Calculated properties

In experiments on unstrained SnO2 (P42/mnm), the electron mobility is 240 cm²/(V s) (single crystal, 295 K, Hall mobility, Hall effect). PBEsol on HSE06 bands with spin–orbit coupling predicts that rutile tin dioxide (+2.4% uniaxial strain along [001]) has an electron mobility averaged over all directions at 300 K of 405.6 cm²/(V s), an electron mobility μe in the loading direction at T = 300 K of 514.2 cm²/(V s) and a μn (⊥ stress, avg., 300 K) of 351.2 cm²/(V s).
DFT (PBEsol) gives strontium copper iridium germanide (SrCuIrGe2) in I-4m2 (remark: without LO-TO splitting) a highest phonon wavenumber at q = 0 (without LO–TO splitting) of 231 cm-1.
PET-OMat-S (machine-learned potential) gives SrCaZnBiAs in Cmc21 a Voigt–Reuss–Hill shear modulus of 25.07 GPa, a Young's modulus (Voigt–Reuss–Hill average) of 61.77 GPa, a highest phonon frequency at q = 0 for the cell used in the calculation of 232.0 cm-1, a SrCaZnAs2–SrCaZnBi2 mixing energy (Cmc21 endmembers as reference) of 4.551 meV/atom, a ν_VRH of 0.232 and a speed of sound (longitudinal, polycrystalline) of 3.605 km/s.
DFT (r2SCAN) predicts that BaPdGe3 in I4mm has an atomic volume of 21.8 A^3/atom.
DFT (PBEsol) predicts that B2NSb in R3m has a density of electronic states g(E) within roughly 0.2 eV on either side of the Fermi level of 0.149 states/eV per atom.
BEEF-vdW predicts that ordered HfPTe0.5Se0.5 in Imm2 has a Voigt–Reuss–Hill shear modulus of 73.53 GPa, a Young's modulus (Voigt–Reuss–Hill average) of 177.9 GPa, a ν_VRH of 0.210, a speed of sound (longitudinal, polycrystalline) of 4.836 km/s, a vt (polycrystal) of 2.930 km/s and a θD from the mean sound velocity of 353.9 K.
MACE-MPA-0 (machine-learned potential) predicts that silver arsenide in Pmmn (remark: without LO-TO splitting) has a highest phonon wavenumber at q = 0 (without LO–TO splitting) of 136 cm-1.
SevenNet-l3i5 (machine-learned potential) gives Ti3Pt2PdCu2Al in Amm2 a lowest zone-centre optic mode frequency (negative when imaginary) of 45.36 cm-1.
vdW-DF2 gives Ga5P4Sb in Cm (remark: doubtful) a me* of 0.19 m_0.
hybrid DFT (HSE06) predicts that magnesium copper oxide (MgCuO2) in Cmme (-3% uniaxial strain along [010]) has an atomic volume of 9.4 A^3/atom.
DFT (PBEsol) predicts that Nb2Ga3Pd3 intermetallic in C222 has a formation energy from the elements of -0.33 eV atom⁻¹.
PET-OMat-S (machine-learned potential) gives sodium hydrosulfide in Cmcm an atomic volume of 17.4 A^3/atom.
hybrid DFT (HSE06) predicts that ordered Ac2Se1.5S0.5Te in Cm has a theoretical energy band gap of 2.70 eV.
DFT (r2SCAN) predicts that bismuth tungstate in Aea2 (-2.25% uniaxial strain along [010]) has a lowest zone-centre optic mode frequency (negative when imaginary) of -31.04 cm-1, an average ε∞ of 5.676 and a directionally averaged long-wavelength refractive index of 2.382.
DFT (PBEsol) gives hafnium palladium nickel germanide (HfPdNi2Ge2) in P4mm (remark: doubtful) a c-axis unscreened plasma energy of 2.740 eV.
DFT (PBEsol) predicts that magnesium zinc tungsten nitride (MgZn2WN4) in I-42m has a me* of 0.60 m_0.
DFT-LDA predicts that AgIn2AsS2 in I-4m2 (at 1 GPa) has an atomic volume of 24.1 A^3/atom.
DFT (PBEsol) predicts that LaRhPdAu intermetallic in Pmmm has a resistivity ρ at 300 K of 13.5 uOhm cm.
PET-MAD-S 1.6 (machine-learned potential) predicts that CuBSSe in I2_12_12_1 has an atomic volume of 15.4 A^3/atom.
SevenNet-0 (machine-learned potential) gives CoRuAu2 intermetallic in I-4m2 (remark: doubtful: it relaxed to a cell whose proportions differ from the given one's by over 8%) a lowest zone-centre optic mode frequency (negative when imaginary) of -67.89 cm-1.
PET-OMat-S (machine-learned potential) gives Pt2NiCuAl2 intermetallic in R3m (+4.5% shear strain between [1-100] and [11-20]) a lowest zone-centre optic mode frequency (negative when imaginary) of 57.09 cm-1.
DFT (PBEsol) predicts that TaV5C3 in R3 has a resistivity ρ at 300 K of 30.5 uOhm cm.
v2-sregTM gives lanthanum zinc iodide (La2Zn2I) in P-6m2 a density of electronic states g(E) within roughly 0.2 eV on either side of the Fermi level of 0.978 states/eV per atom.
DFT (r2SCAN) predicts that VNb2N3 in Cm (on the lattice of TaNb2N3) has a density of electronic states g(E) within roughly 0.2 eV on either side of the Fermi level of 0.112 states/eV per atom.
DFT (r2SCAN) gives SrNi2In2 intermetallic in I4/mmm an atomic volume of 20.8 A^3/atom.
DFT (PBEsol) predicts that Cs2GeF2Cl4 in I4/mmm (at 3 GPa) has an ε(0) of 5.6.
DFT (PBEsol) gives YbCo2 intermetallic in Fd-3m (+1% biaxial strain in the (001) plane) a density of electronic states g(E) within roughly 0.2 eV on either side of the Fermi level of 1.848 states/eV per atom, a spin polarisation in the vicinity of the Fermi level of -78.09 %, a maximum site-projected spin moment of 1.370 μB, a total energy per atom referenced to zero strain of 1.154 meV/atom and a mean in-plane stress σ∥ (positive = tensile) of 1.352 GPa.
r2SCAN+D3(BJ) predicts that Ti4Ta4SeS3 in I4mm has an atomic volume of 17.0 A^3/atom.
DFT (r2SCAN) predicts that ordered MgS0.2Se0.8 in I4/mmm (+1.5% biaxial strain in the (001) plane) has a length of lattice vector a of 3.894 Å, a unit-cell parameter c of 26.85 Å, a mass per unit volume of 3.830 g/cm3, an average nearest-neighbor distance ⟨dNN⟩ of 2.653 Å, a smallest first-neighbour distance of selenium of 2.645 Å and a distance from Se to its farthest first-shell neighbor of 2.760 Å.
PET-OMat-S+D3(BJ) (machine-learned potential) gives ordered ZnSn0.5Ge0.5N2 in I-4 a lowest zone-centre optic mode frequency (negative when imaginary) of 148.1 cm-1, a lattice thermal conductivity at 300 K, averaged over x, y and z of 41.54 W/m·K, a lattice thermal conductivity κ⊥ (normal to c) at 300 K of 41.31 W/m·K, a lattice contribution to the c-axis thermal conductivity at 300 K of 41.99 W/m·K and a mean phonon thermal conductivity κph at 300 K, excluding phonon-isotope scattering of 45.19 W/m·K.
DFT-LDA gives barium copper arsenide (BaCu2As2) in P4/nmm (+3.6% shear strain between [001] and [100]) a density of electronic states g(E) within roughly 0.2 eV on either side of the Fermi level of 0.369 states/eV per atom, a total energy per atom referenced to zero strain of 5.120 meV/atom and a shear component of the stress tensor of 2.390 GPa.
r2SCAN+rVV10 gives magnesium vanadium oxide (Mg5VO6) in C2/m a me* of 0.36 m_0.